We ran r²SCAN+rVV10 on a (001) slab of monoclinic LuNbO4 (P2/c) (5.2 Å film) (remark: doubtful: it includes the strain energy of another functional's geometry) and found that its surface energy is 1.21 J/m².
We ran PBE on a Ti-for-Zr substitution in rhombohedral Hf2N2Zr (R-3m) (25% Ti) and found that its lattice constant a is 3.221 Å, its lattice constant c is 23.26 Å, its mean distance from the doped site to its 6 nearest neighbours is 2.242 Å and its change in volume per atom is -1.748 %.
We ran PBE on the (11-20) surface of Y2ClF (R3m) (3.7 Å film) and found that its work function is 3.09 eV.
We ran r2SCAN on a La-for-Ca substitution in 6R-CaSi2 (1 in 8) and found that its lattice constant a is 3.890 Å, its lattice constant c is 30.14 Å, its mean distance from the doped site to its 7 nearest neighbours is 3.111 Å and its change in volume per atom is 0.536 %.
When a sheet of Sn3GeTe4Se4 is calculated with PBEsol (remark: doubtful), the work function is 4.96 eV.
When a neutral Al vacancy defect (next to 7 Al and 5 Cu) in monoclinic Al4Cu3 (C2/m) (35-atom cell) is calculated with PBE, the mean outward shift of the defect site's first shell of neighbours is -0.040 Å and the largest shift of a host atom is 0.269 Å.
We ran r2SCAN on HfTaNbC3 (I4mm) (remark: doubtful: it includes the strain energy of another functional's geometry) and found that its formation energy is -0.88 eV per atom.
When a sheet of FeI2 (P-3m1) (2 layers) is calculated with rev-vdW-DF2 (remark: not the ground state), the mean distance to the nearest neighbour is 2.803 Å, the height between the outermost atoms is 9.976 Å and the mean spacing of the layers is 6.730 Å.
We ran PBEsol on cubic In3Lu (Pm-3m) and found that its lattice constant a is 4.524 Å, its density is 9.314 g/cm³, its mean distance to the nearest neighbour is 3.199 Å and its shortest distance between two atoms is 3.199 Å. In the lab, it shows a = 4.553 Å (diffraction).
We ran r2SCAN on a (100) slab of rutile O2Sn (14.5 Å film) and found that its electron affinity is 6.34 eV. As measured, O2Sn (P42/mnm) has an electron affinity of 5 eV.
When a neutral O vacancy defect (site 1 of 2) in trigonal Cu2InO4Sc (P-3m1) (32-atom cell) is calculated with PBEsol, the largest shift of a host atom is 0.321 Å.
When a neutral Ta vacancy defect (site 1 of 2) in monoclinic C5Ta4Zr (C2/m) (30-atom cell) is calculated with PBEsol, the density of states within about 0.4 eV of the Fermi level is 0.257 states/eV per atom.
We ran PBEsol on neutral Pd on the Ga site (9-fold site) in tetragonal Ga5Pd (I4/mcm) (48-atom cell) and found that its density of states within about 0.4 eV of the Fermi level is 0.291 states/eV per atom.
We ran PBEsol on a (0001) slab of In (about 8 Å thick, with Al for the outermost In) and found that its calculated band gap is 0.00 eV.
We ran r2SCAN on an In-for-Mg substitution (site 1 of 2) in tetragonal Ag5CdMg4 (P4/mmm) (6.25% In) and found that its density of states within about 0.4 eV of the Fermi level is 0.239 states/eV per atom.
We ran PBEsol on a (11-20) slab of rhombohedral AlAsInSb (R3m) (4.4 Å film) and found that its electron affinity is 3.77 eV.
When SnGe2Si3N8 (Pm) is calculated with PBEsol (remark: doubtful), the hole mass (harmonic mean over directions) is 1.559 m_e.
When tetragonal AsB2N (P-4m2) is calculated with PBEsol, the volume is 9.5 Å³ per atom.
When a Pt-for-Ni substitution in cubic Al4NiRu3 (Im-3m) (1 in 4) is calculated with PW91 (remark: doubtful), the density of states within about 0.4 eV of the Fermi level is 0.510 states/eV per atom.
When a two-dimensional structure of trigonal H2Mg2O3 (P-3m1) (2 layers) is calculated with rev-vdW-DF2, the ionization potential is 3.97 eV.
When a neutral Cd vacancy (next to 1 S and 3 Te) in Cd3SSeTe (P3m1) (24-atom cell, from the pure elements) is calculated with SevenNet-0 (machine-learned potential), the formation energy is 1.87 eV.
When the (111) surface of Nb (Im-3m) (7.6 Å film) is calculated with r2SCAN (remark: doubtful: it includes the strain energy of another functional's geometry), the surface energy is 2.53 J/m². Experiment gives Nb (Im-3m) a mean surface energy of 2.1 J/m² (high temperature, printed temperature unit doubtful).
We ran PBE on monoclinic O8Ti3V (Pm) and found that its largest spin moment on one atom is 0.892 μB.
We ran HSE06@PBE on a two-dimensional structure of S2W and found that its electron affinity is 3.32 eV.